PtGe2 [Cmce], on the lattice of NiGe2 by revTPSS → calculated band gap 0.00 eV; vs experiment: unstrained PtGe2 (Pnnm): band gap = 0 eV (metallic, no gap)
ordered Sn0.25Si0.75 [#156], -0.8% biaxial strain in the (0001) plane by DFT-r2SCAN → volume 23.2 Å³ per atom
manganese bismuthide [#194] by DFT-PBEsol → cell parameter a 4.222 angstrom, c-axis length 5.640 angstrom, ρ 10.07 g/cc, average nearest-neighbor distance 2.816 angstrom; vs experiment: a = 4.3, c = 6.112 Å (NiAs type), density = 9040 kg/m³ (NiAs type)
ordered PtSSe0.5Te0.5 [#8] by PBE+D3(BJ) → ΔE_f -0.39 eV per atom
ZrSi2C2Sn [#44], on the lattice of GeSi2C2Sn by DFT-PBEsol → density of states N(E) averaged over approximately E_F ± 0.2 eV 0.590 states/eV per atom
Ta2RuCo [#123] by DFT-PBEsol (remark: not the ground state) → cell parameter a 3.022 angstrom, c-axis length 6.452 angstrom, ρ 14.71 g/cc, average nearest-neighbor distance 2.658 angstrom
TaNbW2 [C2/m], C2/m order with 67% unlike pairs by DFT-PBE → ΔE_f -0.06 eV per atom
In2GaSbAs2 [#156] by DFT-PBEsol → volume 28.5 Å³ per atom
diantimony tritelluride, 2D slab by DFT-PBEsol → calculated direct band gap 0.930 eV
Sn2TiSe3Te3 [#156] by r²SCAN+rVV10 → density of states N(E) averaged over approximately E_F ± 0.2 eV 0.351 states/eV per atom
RbMgScN2 [P-4m2] by MACE-MPA-0 (machine-learned potential) → compression modulus 47 GPa
In2Ga3AlN6 [#156], -0.8% biaxial strain in the (11-20) plane by DFT-PBE → cell parameter a 3.304 angstrom, c-axis length 16.18 angstrom, ρ 5.928 g/cc, average nearest-neighbor distance 1.971 angstrom, minimum first-shell distance around N 1.889 angstrom, maximum first-shell bond length around nitrogen 2.188 angstrom
ordered Hf0.5Ti0.5S2 [#115], at 12 GPa by DFT-PBE → relative volume change -9.924 %
GeBi2Ga2Se7 [P-3m1] by DFT-PBE (remark: doubtful: it includes the strain energy of another functional's geometry) → ΔE_f -0.34 eV per atom
galena (lead monosulfide) [#225] by DFT-PBEsol → volume 25.6 Å³ per atom; vs experiment: volume = 26.15 Å³/atom (diffraction)
Zr4WC5 [#166] by DFT-PBEsol → density of states N(E) averaged over approximately E_F ± 0.2 eV 0.242 states/eV per atom
ordered SnGe0.5Si1.5N4 [#6] by DFT-r2SCAN → minimum first-shell distance around N 1.733 angstrom, maximum first-shell bond length around nitrogen 2.027 angstrom
Ta4Co7Ag [C2/m] by DFT-PBE → density of states N(E) averaged over approximately E_F ± 0.4 eV 1.321 states/eV per atom
LiLaGeP2 [Pmmm] by DFT-PBEsol → volume 18.8 Å³ per atom
ordered SnS1.25Se0.75 [#160], +1.6% biaxial strain in the (0001) plane, other dimensions held by DFT (LDA) → m_e* 0.35 m_0
Mo2RuCo [#156] by DFT-r2SCAN → ΔE_f 0.26 eV per atom
MoWO5 [I4mm] by DFT (LDA) → ΔE_f -2.18 eV per atom
ordered Hf0.5Zr0.5SSe [#164], +1% biaxial strain in the (0001) plane by PBE+D3(BJ) → strain perpendicular to the (0001) plane -0.414 %
InAlN2 [P3m1] by DFT-PBE → cell parameter a 3.347 angstrom, c-axis length 16.41 angstrom, ρ 5.313 g/cc, average nearest-neighbor distance 1.992 angstrom, minimum first-shell distance around Al 1.883 angstrom, maximum first-shell bond length around aluminum 2.007 angstrom